Calculated properties

At the r²SCAN level, a Sc-on-Ca substitution (Sc_Ca) in AlCa2Zn7 [P-4m2] (1 in 8) shows a substitutional energy of 0.10 eV.

According to HSE, the Au2Ca4Sr (100) surface [P2_1/m] (7.6 Å film) (remark: doubtful: it includes the strain energy of another functional's geometry) has a surface energy per unit area of 0.55 J m⁻².

According to DFT-LDA, ordered SnS0.5SeTe0.5 [Imm2] has an average DOS within approximately ±0.4 eV of the Fermi level of 0.245 states/eV per atom.

According to HSE, a Pb-on-Bi substitution (Pb_Bi) (6-fold site) in Bi2MnTe4 [P-1] (1 in 8) (remark: not the ground state) has a computed largest E_g near the Fermi energy of 0.848 eV, a computed energy of the lowest unoccupied state relative to the highest occupied state of 0.000 eV, a M_tot per cell of 19 Bohr magnetons and a largest on-site spin moment of 4.393 Bohr magnetons. Experiment gives undoped Bi2MnTe4 (R-3m) a band gap of 0.17 eV (single crystal, 30 K, infrared interband onset).

According to r²SCAN, La3Pd2Ge4 [C2/m] has an average distance from Pd to its 3 nearest neighbors of 2.478 Å.

According to HSEsol, a film, in (010) orientation, of BaPZn (about 12 Å thick (on the ordered crystal's own axes), with Hg for the outermost Zn) has a computed minimum direct band gap of 0.676 eV.

According to WC, the Cu2SnTe3 (010) surface [Imm2] (19.3 Å film) has an E_vac − E_F of 4.46 eV.

At the HSE level, the O3Sr (100) surface [Aea2] (11.7 Å film) shows a computed band gap of 4.34 eV.